First-principles data

Crystal & Symmetry & Case & lab value & Method & Remark & Result \\
\hline
MgCu2-type LaAl$_2$ & - & - & Debye temperature = 352 K (calorimetric, low-temperature heat capacity) & r2SCAN & - & Poisson's ratio from the Hill-averaged bulk and shear moduli 0.216; isotropic aggregate V$_P$ 5.348 km s⁻¹; shear sound speed (polycrystalline) 3.220 km s⁻¹; Θ$_D$ (elastic) 376.1 K \\
half-Heusler YPdBi & F$\bar{4}$3m, #216 & - & - & r2SCAN & - & Poisson's ratio from the Hill-averaged bulk and shear moduli 0.292; isotropic aggregate V$_P$ 3.995 km s⁻¹; shear sound speed (polycrystalline) 2.166 km s⁻¹; Θ$_D$ (elastic) 246.3 K \\
NaCl-type CdSe & - & - & CdSe (P63mc): Poisson's ratio = 0.37, longitudinal speed of sound = 3.86 km/s (single crystal, 300 K, piezoelectrically active mode), Debye temperature = 181 K; CdSe (hexagonal, class 6mm, P63mc): transverse speed of sound = 1540 m/s (piezoelectrically stiffened shear mode v4D) & WC & - & Poisson's ratio from the Hill-averaged bulk and shear moduli 0.321; isotropic aggregate V$_P$ 4.128 km s⁻¹; shear sound speed (polycrystalline) 2.119 km s⁻¹; Θ$_D$ (elastic) 251.4 K \\
rock salt ScN & Fm$\bar{3}$m, #225 & - & Debye temperature = 721 K & r2SCAN & - & Poisson's ratio from the Hill-averaged bulk and shear moduli 0.189; isotropic aggregate V$_P$ 10.14 km s⁻¹; shear sound speed (polycrystalline) 6.283 km s⁻¹; Θ$_D$ (elastic) 915.1 K \\
inverse perovskite Yb$_3$SnO & - & - & - & PBE & - & Poisson's ratio from the Hill-averaged bulk and shear moduli 0.166; isotropic aggregate V$_P$ 3.640 km s⁻¹; shear sound speed (polycrystalline) 2.305 km s⁻¹; Θ$_D$ (elastic) 271.6 K \\
L12 CuAu$_3$ & - & - & - & PBEsol & - & Poisson's ratio from the Hill-averaged bulk and shear moduli 0.402; isotropic aggregate V$_P$ 3.576 km s⁻¹; shear sound speed (polycrystalline) 1.448 km s⁻¹; Θ$_D$ (elastic) 195.0 K \\
cubic Na$_3$AuO & Pm$\bar{3}$m, #221 & - & - & SCAN & - & Poisson's ratio from the Hill-averaged bulk and shear moduli 0.239; isotropic aggregate V$_P$ 3.689 km s⁻¹; shear sound speed (polycrystalline) 2.161 km s⁻¹; Θ$_D$ (elastic) 269.2 K \\
cubic perovskite SrTiO$_3$ & - & - & Poisson's ratio = 0.232 (bulk), longitudinal speed of sound = 8.03 km/s (perovskite, isotropic aggregate value), transverse speed of sound = 4.77 km/s (perovskite, isotropic aggregate), Debye temperature = 490 K & LDA & - & Poisson's ratio from the Hill-averaged bulk and shear moduli 0.237; isotropic aggregate V$_P$ 8.348 km s⁻¹; shear sound speed (polycrystalline) 4.900 km s⁻¹; Θ$_D$ (elastic) 717.1 K \\
cubic LuIn$_3$ & Pm$\bar{3}$m, #221 & - & Debye temperature = 151 K (single crystal, Grüneisen-Bloch fit to resistivity) & r2SCAN & - & Poisson's ratio from the Hill-averaged bulk and shear moduli 0.308; isotropic aggregate V$_P$ 3.290 km s⁻¹; shear sound speed (polycrystalline) 1.732 km s⁻¹; Θ$_D$ (elastic) 200.6 K \\
cubic perovskite TlMnF$_3$ & - & fixed KMnF$_3$ cell & - & PBE & - & Poisson's ratio from the Hill-averaged bulk and shear moduli 0.347; isotropic aggregate V$_P$ 4.032 km s⁻¹; shear sound speed (polycrystalline) 1.949 km s⁻¹; Θ$_D$ (elastic) 262.6 K \\
cubic WO$_3$ & Pm$\bar{3}$m, #221 & - & WO3 (phase not stated): Debye temperature = 380 K (1 to 55 K, calorimetric, heat capacity) & PBEsol & - & Poisson's ratio from the Hill-averaged bulk and shear moduli 0.275; isotropic aggregate V$_P$ 7.769 km s⁻¹; shear sound speed (polycrystalline) 4.328 km s⁻¹; Θ$_D$ (elastic) 598.1 K \\
cubic Hf$_4$CN$_3$ & Pm$\bar{3}$m, #221 & P = 7.5 GPa & - & r2SCAN & - & Poisson's ratio from the Hill-averaged bulk and shear moduli 0.231; isotropic aggregate V$_P$ 6.429 km s⁻¹; shear sound speed (polycrystalline) 3.804 km s⁻¹; Θ$_D$ (elastic) 555.8 K \\
CdO & Fm-3m & - & - & PBEsol & doubtful & Poisson's ratio from the Hill-averaged bulk and shear moduli 0.350; isotropic aggregate V$_P$ 5.022 km s⁻¹ \\
B3 AlP & - & - & Knoop hardness = 500 kgf/mm² (zincblende), Debye temperature = 687 K (300 K) & LAK & - & Poisson's ratio from the Hill-averaged bulk and shear moduli 0.241; Vickers hardness (empirical model) 8.547 GPa; isotropic aggregate V$_P$ 8.462 km s⁻¹; shear sound speed (polycrystalline) 4.942 km s⁻¹; Θ$_D$ (elastic) 593.7 K \\
rock-salt ScSb & Fm-3m & - & - & r2SCAN & - & Poisson's ratio from the Hill-averaged bulk and shear moduli 0.257; isotropic aggregate V$_P$ 4.798 km s⁻¹; shear sound speed (polycrystalline) 2.744 km s⁻¹; Θ$_D$ (elastic) 308.6 K \\
vacancy-ordered double perovskite Cs$_2$PtI$_6$ & - & - & - & PBEsol & - & Poisson's ratio from the Hill-averaged bulk and shear moduli 0.269; isotropic aggregate V$_P$ 1.837 km s⁻¹; shear sound speed (polycrystalline) 1.033 km s⁻¹; Θ$_D$ (elastic) 100.2 K \\
face-centered cubic Th & - & initial symmetry I4/mmm & Poisson's ratio = 0.27 (polycrystal, 295 K), longitudinal speed of sound = 2.849 km/s, transverse speed of sound = 1.57 km/s, Debye temperature = 163.5 K & SevenNet-l3i5 (machine-learned potential) & - & Poisson's ratio from the Hill-averaged bulk and shear moduli 0.339; isotropic aggregate V$_P$ 2.660 km s⁻¹; shear sound speed (polycrystalline) 1.313 km s⁻¹; Θ$_D$ (elastic) 138.0 K \\
cubic GaP & - & - & Poisson's ratio = 0.31 (single crystal), Knoop hardness = 950 kgf/mm² (25 g load, orientation-dependent), longitudinal speed of sound = 6.33 km/s, transverse speed of sound = 3.75 km/s, Debye temperature = 468 K (zincblende) & RPBE & - & Poisson's ratio from the Hill-averaged bulk and shear moduli 0.215; Vickers hardness (empirical model) 7.507 GPa; isotropic aggregate V$_P$ 5.918 km s⁻¹; shear sound speed (polycrystalline) 3.565 km s⁻¹; Θ$_D$ (elastic) 422.9 K \\
cubic Na$_3$AgO & Pm$\bar{3}$m, #221 & - & - & LDA & - & Poisson's ratio from the Hill-averaged bulk and shear moduli 0.250; isotropic aggregate V$_P$ 4.337 km s⁻¹; shear sound speed (polycrystalline) 2.505 km s⁻¹; Θ$_D$ (elastic) 315.0 K \\
cubic MgCr$_2$O$_4$ & Fd$\bar{3}$m, #227 & P = 5 GPa & - & PBE & - & Poisson's ratio from the Hill-averaged bulk and shear moduli 0.336; isotropic aggregate V$_P$ 8.140 km s⁻¹; shear sound speed (polycrystalline) 4.048 km s⁻¹; Θ$_D$ (elastic) 620.1 K \\
Sr2CaMoO6 & Fm-3m & - & - & LDA & - & Poisson's ratio from the Hill-averaged bulk and shear moduli 0.322; isotropic aggregate V$_P$ 6.612 km s⁻¹; shear sound speed (polycrystalline) 3.385 km s⁻¹; Θ$_D$ (elastic) 474.6 K \\
gamma-GeTe & - & - & GeTe (R3m): Poisson's ratio = 0.27 (resonant ultrasound spectroscopy at room temperature) & LDA & - & Poisson's ratio from the Hill-averaged bulk and shear moduli 0.164 \\
cubic Pt$_3$In & Pm$\bar{3}$m, #221 & fixed Pt$_3$Ag cell & unstrained Pt3In (Cu3Au type, Pm-3m): Debye temperature = 272 K (calorimetric, extrapolated to 0 K) & BLYP & - & Poisson's ratio from the Hill-averaged bulk and shear moduli 0.373; isotropic aggregate V$_P$ 4.027 km s⁻¹; shear sound speed (polycrystalline) 1.813 km s⁻¹; Θ$_D$ (elastic) 236.5 K \\
cubic LiGaF$_4$ & P$\bar{4}$3m, #215 & - & - & PBEsol & - & Poisson's ratio from the Hill-averaged bulk and shear moduli 0.382 \\
cubic Sn$_3$N$_4$ & I$\bar{4}$3d, #220 & - & Sn3N4 (γ, spinel, Fd-3m): Vickers hardness = 11 GPa & rev-vdW-DF2 & - & Poisson's ratio from the Hill-averaged bulk and shear moduli 0.287; Vickers hardness (empirical model) 7.091 GPa \\
tetragonal Fe$_2$GaAl & P4/mmm, #123 & - & - & PBE & - & Poisson's ratio from the Hill-averaged bulk and shear moduli 0.282; isotropic aggregate V$_P$ 6.418 km s⁻¹; shear sound speed (polycrystalline) 3.535 km s⁻¹; Θ$_D$ (elastic) 512.5 K \\
cubic Cu & Fm$\bar{3}$m, #225 & - & Poisson's ratio = 0.34 (fcc, 293 K), longitudinal speed of sound = 4660 m/s, or 4.66 km/s (sheet, grade M-1, acoustic wave velocities), transverse speed of sound = 2325 m/s, or 2.325 km/s (fcc), Debye temperature = 345 K (0 K, from elastic constants) & PBEsol & - & Poisson's ratio from the Hill-averaged bulk and shear moduli 0.341; isotropic aggregate V$_P$ 5.111 km s⁻¹; shear sound speed (polycrystalline) 2.511 km s⁻¹; Θ$_D$ (elastic) 373.5 K \\
Y3InP4 & Pm-3m & - & - & PBEsol & - & Poisson's ratio from the Hill-averaged bulk and shear moduli 0.262; isotropic aggregate V$_P$ 5.617 km s⁻¹; shear sound speed (polycrystalline) 3.191 km s⁻¹; Θ$_D$ (elastic) 377.3 K \\
A15 Cr$_3$Si & - & - & Poisson's ratio = 0.286; Cr3Si (Pm-3n): Debye temperature = 439 K (film, Bloch-Grüneisen fit with parallel resistor, resistivity fit) & PBE & - & Poisson's ratio from the Hill-averaged bulk and shear moduli 0.239; isotropic aggregate V$_P$ 8.264 km s⁻¹; shear sound speed (polycrystalline) 4.841 km s⁻¹; Θ$_D$ (elastic) 708.2 K \\
cubic SiGe$_7$ & P$\bar{4}$3m, #215 & - & - & LDA & - & Poisson's ratio from the Hill-averaged bulk and shear moduli 0.201; Vickers hardness (empirical model) 8.690 GPa; isotropic aggregate V$_P$ 5.447 km s⁻¹; shear sound speed (polycrystalline) 3.333 km s⁻¹; Θ$_D$ (elastic) 394.0 K \\
cubic Cd$_3$ZnSe$_4$ & P$\bar{4}$3m, #215 & - & - & PBEsol & - & Poisson's ratio from the Hill-averaged bulk and shear moduli 0.353; isotropic aggregate V$_P$ 3.771 km s⁻¹; shear sound speed (polycrystalline) 1.797 km s⁻¹; Θ$_D$ (elastic) 201.4 K \\
cubic BaTaO$_3$ & Pm$\bar{3}$m, #221 & - & - & r2SCAN & - & Poisson's ratio from the Hill-averaged bulk and shear moduli 0.287; isotropic aggregate V$_P$ 6.064 km s⁻¹; shear sound speed (polycrystalline) 3.312 km s⁻¹; Θ$_D$ (elastic) 459.1 K \\